DFT results

YPaO4 [I41/amd], +4.5% biaxial strain in the (001) plane, other dimensions held by HSE => computed smallest direct gap 4.150 eV
zinc tungstate [I4_1/a, no. 88] by HSE06@PBE => computed smallest direct gap 3.948 eV
NaLiTa2S6 [R32], at 20 GPa by DFT-LDA => computed band gap 0.00 eV
Bi3N5 [Imm2, no. 44] by PET-OMat-S (machine-learned potential) => bulk modulus 93 GPa
indium trihydride [P-3m1, no. 164], P = 12 GPa by GGA-PBEsol => volume 9.2 Å³/atom
open-framework silicon (Si24), +3% equibiaxial strain in (100) by GGA-PBEsol => volume 22.6 Å³/atom; vs measured: unstrained Si (Fd-3m): volume = 20.02 Å³/atom (298 K, diffraction)
Zr3Fe4Sb2 [P-62m], +1.5% uniaxial strain along [11-20] by GGA-PBEsol => lattice constant a 6.567 Å, lattice constant c 3.917 Å, density 8.329 g/cm³, mean distance to the nearest neighbour 2.479 Å, shortest distance from Fe to its first shell of neighbours 2.406 Å, longest distance from Fe to its first shell of neighbours 2.910 Å
Sb4Se5S, sheet, -0.8% uniaxial strain in its plane, at right angles to a shortest lattice vector by GGA-PBEsol => transverse strain in the plane 0.094 %
cubic barium titanate [Pm-3m, no. 221], -1% equibiaxial strain in (111) by GGA-PBEsol => volume 12.4 Å³/atom; vs measured: unstrained BaTiO3 (Pm-3m): volume = 12.86 Å³/atom (diffraction)
Ti2SiGe [C2/m, no. 12], -1.2% equibiaxial strain in (010) by GGA-PBEsol => lattice constant a 4.312 Å, lattice constant b 3.682 Å, lattice constant c 7.432 Å, density 5.549 g/cm³, mean distance to the nearest neighbour 2.592 Å, shortest distance from Ge to its first shell of neighbours 2.663 Å
HfSSe [P3m1, no. 156] by GW (G₀W₀@PBEsol) => computed smallest direct gap 2.410 eV
wurtzite SiGe [P6_3mc, no. 186] by optB88-vdW => longitudinal speed of sound in a polycrystal 6.237 km/s, transverse speed of sound in a polycrystal 3.864 km/s, elastic Debye temperature 452.0 K
In4BaSi3 [P4/mmm, no. 123] by GGA-PBE => density of states within about 0.2 eV of the Fermi level 0.469 states/eV per atom
ZrTiCN [P4/mmm] by MACE-MPA-0 (machine-learned potential) => shear modulus (Hill average) 166.4 GPa, Young's modulus (Hill average) 409.0 GPa, elastic constant C11 491.0 GPa, elastic constant C12 189.2 GPa, elastic constant C13 108.3 GPa, elastic constant C33 478.7 GPa; vs measured: ZrTiCN (alloy, Fm-3m): Young's modulus = 430 GPa (sound velocity)
Ge2Au2Te5 [P-3m1] by r2SCAN+rVV10 (remark: doubtful: it includes the strain energy of another functional's geometry) => formation energy 0.00 eV/atom
YSc4InN6 [Amm2], +1.2% biaxial strain in the (001) plane by r²SCAN => energy relative to the unstrained cell 2.416 meV/atom, mean in-plane stress, positive in tension 2.354 GPa